Calculated properties

ordered V2Mo0.5W0.5O8 (space group C2) was studied in DFT-LDA, where its electron effective mass equals 0.68 m_e.
InGa2Al3P6 (space group Cm) was studied in GGA-PBE, where its hole mass (harmonic mean over directions) equals 0.290 m_e.
ordered Mo0.75W0.25GeSi (space group I4mm) was studied in r²SCAN+SOC, where its density of states within about 0.4 eV of the Fermi level equals 0.137 states/eV per atom.
Experiment gives BeCo (Pm-3m) a volume of 8.85 Å³/atom (diffraction). BeCo (space group Pm-3m) was studied in GGA-PBE, where its volume equals 8.8 Å³/atom.
Nb substituting for Sn in Na6Sn2S7 (space group C2/c) (1 in 4) was studied in HSE06@PBE, where its calculated widest gap near the Fermi level equals 2.417 eV, its calculated gap between filled and empty levels equals 0.636 eV, its net spin moment of the cell equals 1 μB and its largest spin moment on one atom equals 0.436 μB.
the bismuth oxyselenide (100) surface (space group I4/mmm) (5.8 Å thin film) was studied in GGA-PBEsol, where its work function equals 4.26 eV.
Within GGA-PBEsol, a neutral Nb vacancy (site 1 of 2) in TaNb3C4 (space group P-6m2) (32-atom cell) (remark: doubtful: the average over energy may be far from the value at the Fermi level itself, and can even change the other way) is found to have a density of states within about 0.4 eV of the Fermi level of 0.354 states/eV per atom.
HfZr2SnO8 (space group P-42m) was studied in GGA-PBE, where its electron effective mass equals 0.85 m_e.
Within GGA-PBE, the (11-20) surface of MgCdZn2S4 (space group P3m1) (5.9 Å film) (remark: doubtful: it includes the strain energy of another functional's geometry) is found to have a surface energy of 0.44 J/m2.
Within r2SCAN meta-GGA, ordered Sn0.5Ge0.5 (space group F-43m) is found to have a density of states within about 0.4 eV of the Fermi level of 0.035 states/eV per atom.
The (100) surface of TaNiAl2 (space group I-4m2) (7.5 Å film) was studied in WC (remark: doubtful: it includes the strain energy of another functional's geometry), where its surface energy equals 2.00 J/m2.
Within r²SCAN+rVV10, the ordered Sn0.5Ge0.25Si0.25 (010) surface (space group Cm) (8.2 Å thin film) is found to have a work function of 4.43 eV.